DFT results

B1 YN by GGA-PBE => calculated min. direct gap 0.612 eV [measured: smallest direct gap 1.45 eV (powder, optical absorption edge)]
hexagonal TiP (P-6m2) by LDA (VWN) => calculated bandgap energy 0.00 eV
Hf4Sn2SiGeO16 (Pmmm), -0.5% uniaxial strain along [010] by GGA-PBE => electron effective mass m* 0.35 m0
orthorhombic CoFeAs2 (Pmn21), (001) biaxial strain, ε = -2.4% by GGA-PBEsol => maximum distance from Fe to its first-shell neighbors 2.919 Å, strain component in the direction normal to (001) 2.311 %
wurtzite MgSe (P63mc), +3.6% shear strain between [0001] and [11-20] by GW (G₀W₀@PBE) => calculated min. direct gap 4.088 eV [measured: unstrained MgSe (zinc blende, F-43m): band gap 4.05 eV (300 K)]
trigonal Pd2Co5Ni (P3m1), (0001) biaxial strain, ε = -3% by r²SCAN => density of states within about 0.2 eV of the Fermi energy 0.758 states/eV per atom, spin polarization ratio near the Fermi energy -60.77 %, maximum atom-resolved spin moment 1.979 Bohr magnetons
γ-CuI (F-43m) by r2SCAN+D3(BJ) => directional harmonic mean hole mass ⟨1/mh*⟩⁻¹ 0.479 m0 [measured: hole mass 1.4 m_e (γ)]
monoclinic Nb2Ta2Si3Ge (Pm), (001) biaxial strain, ε = -0.75% by GGA-PBEsol => density of states within about 0.2 eV of the Fermi energy 0.381 states/eV per atom, energy relative to the unstrained structure 1.143 meV per atom, average in-plane stress (tensile positive) -1.349 GPa
2H-YCuO2 (P63/mmc), at 6 GPa by GGA-PBE => calculated min. direct gap 2.801 eV
C15 Ir2Ca by WC => density of states within about 0.2 eV of the Fermi energy 0.955 states/eV per atom
monoclinic Bi5SbSe4Te5 (Cm) by HSE06@PBE => calculated min. direct gap 0.354 eV
orthorhombic CoMgO2 (Pmn21) by PET-OMat-S (machine-learned potential) => cell volume per atom 12.3 Å³/atom